[r2SCAN+rVV10] PdSn4 (Ccce): average volume per atom = 23.7 Å³/atom [expt.: volume = 23.55 Å³/atom (diffraction)]
[AMSET without the carriers' screening of phonons (r2SCAN's bands fitted to HSE06's, with spin-orbit coupling)] MgTeO4 (P2/c): AMSET hole drift mobility at T = 900 K = 0.0 cm²/(V s), p-type PF_max (AMSET, 900 K) = 2.2 μW/(cm K²), S (AMSET, p = 10¹⁹ cm⁻³, T = 900 K) = 621 μV K⁻¹, maximum p-type thermoelectric figure of merit at 900 K (assumed κL) = 0.19, AMSET-calculated p-type mobility at 900 K along the axis with the second-highest mobility = 0.0 cm²/(V s), polar optical phonon scattering rate of holes in the pure crystal at 900 K = 1147.6 per ps
[HSE06] strontium yttrium tantalate (I4/m): calculated Eg = 5.49 eV [expt.: Sr2YTaO6 (P21/c): band gap = 4.7 eV (powder, diffuse reflectance)]
[r2SCAN] MgInAlTe4 (I-4): net magnetization = 0.00 μB/atom
[r2SCAN] AlSiP (R3m): net magnetization = 0.00 μB/atom
[r2SCAN] TiP-type HfAs(20-21) (P63/mmc): surface formation energy = 1.30 J m-2
[Boltzmann equation in r2SCAN] Y4Zr3O12 (P-1): fractional contribution of intermode tunnelling to κph at T = 300 K from the phonon Boltzmann equation in r2SCAN = 9.15 %, ratio of κL in the most conductive direction to that in the least conductive at 300 K (Boltzmann transport, r²SCAN) = 1.37, lowest principal lattice thermal conductivity at 300 K from the phonon Boltzmann equation with r2SCAN force constants = 5.37 W/m-K, mean fractional phonon linewidth at T = 300 K from r²SCAN Boltzmann transport calculations = 2.10 %, Tr(κL)/3 at 300 K from DFT (r2SCAN) and the Boltzmann transport equation = 6.37 W/m-K, direction-averaged κL (r2SCAN, 300 K, 20 nm grains) = 2.74 W/m-K
[r2SCAN] YRu2SiC(112) (Cmcm): work function = 4.12 eV
[r2SCAN+rVV10] Al4Sb3As (P-43m): E_form = -0.30 eV/atom
[HSE06] Sc3NSe3 (Pnma): average volume per atom = 19.9 Å³/atom
[r2SCAN, from the optical spectrum] LaGaBi2 (P6/mmm): ħω_p (Drude) = 3.41 eV
[r2SCAN] YCr(BO3)2 (R-3): E_form = -2.94 eV/atom
[linear response in r2SCAN] SrPd2Ga2 (P4/nmm): electron-phonon coupling constant λ = 0.63
[r2SCAN] Cu2ZnSiSe3S (Cm), temperature: 600: lattice thermal conductivity along the c axis at 600 K (BTE, r2SCAN) = 2.58 W/m-K
[r2SCAN with the coupling to phonons] ScZr3 (P63/mmc): linear specific heat coefficient at the r2SCAN level = 10.52 mJ/(mol K²)
[HSE06+D3] ScSbS3 (P21/m): average volume per atom = 22.0 Å³/atom
[phonons at Γ and the response to a field (r2SCAN)] AgZnInTe3 (Cm): εs (AMSET input) = 11.9, polar phonon effective energy ħω_eff = 21 meV
[HSE06] NaAcS2 (R-3m): E_form = -2.01 eV/atom
[r2SCAN] Ca2Rh3Al (R-3m): G = 46 GPa, Young's modulus E = 122 GPa
[r2SCAN] half-Heusler MnPtSb: E_form = -0.61 eV/atom
[r2SCAN] double perovskite LiSm2OsO6: bulk modulus K = 132 GPa
[DD-r2SCANH with spin-orbit coupling] NbSbO5 (Cc): calculated Eg = 5.27 eV
[r2SCAN] Sc4InN3 (P63/mmc): thermal-conductivity-weighted median phonon mean free path at 300 K from r2SCAN BTE calculations = 22.9 nm, Γ_4ph/Γ_total of heat-carrying phonons at 300 K (r2SCAN, BTE) = 4.9 %
[r2SCAN+U] BaCu8Mg2V6O26 (Pm): net magnetization = 0.00 μB/atom
[HSE06] Ba2AsI (R-3m): calculated minimum direct band gap = 1.81 eV
[PBEsol] Zr5Al2C3 (R-3m): ρ(300 K) = 24.8 μΩ·cm
[r2SCAN] NaLa(CO3)2(010) (Pmc21): surface formation energy = 0.77 J m-2
[Boltzmann equation in r2SCAN] NaGeIO6 (P312): fractional contribution of intermode tunnelling to κph at T = 300 K from the phonon Boltzmann equation in r2SCAN = 1.61 %, ratio of κL in the most conductive direction to that in the least conductive at 300 K (Boltzmann transport, r²SCAN) = 9.22, lowest principal lattice thermal conductivity at 300 K from the phonon Boltzmann equation with r2SCAN force constants = 1.72 W/m-K, mean fractional phonon linewidth at T = 300 K from r²SCAN Boltzmann transport calculations = 1.44 %, Tr(κL)/3 at 300 K from DFT (r2SCAN) and the Boltzmann transport equation = 11.12 W/m-K, direction-averaged κL (r2SCAN, 300 K, 20 nm grains) = 4.11 W/m-K
[HSEsol] Ba2OTe (P4/nmm) (remark: without LO-TO splitting): highest optical phonon frequency at Γ = 388 cm⁻¹
[the Boltzmann equation for a metal (r2SCAN, scaled by Ziman's formula, with PBEsol's spin-orbit correction)] Pt3Ag4 (R-3m), spin-orbit: if heavy: r2SCAN Ziman electron-phonon resistivity at 77 K, SOC-corrected where applicable = 1.04 μΩ·cm
[OFR2] diiron carbide (Pnnm): crystal density = 7.36 g/cc, electronic density of states at the Fermi level N(EF) = 0.72 per eV per atom [expt.: Fe2C (phase not stated): density = 7.16 g/cm³ (X-ray density)]
[Boltzmann equation in r2SCAN+rVV10] Cu2InS3 (Fdd2): fractional contribution of intermode tunnelling to κph at T = 300 K from the phonon Boltzmann equation in r2SCAN = 2.79 %, mean fractional phonon linewidth at T = 300 K from r²SCAN Boltzmann transport calculations = 1.11 %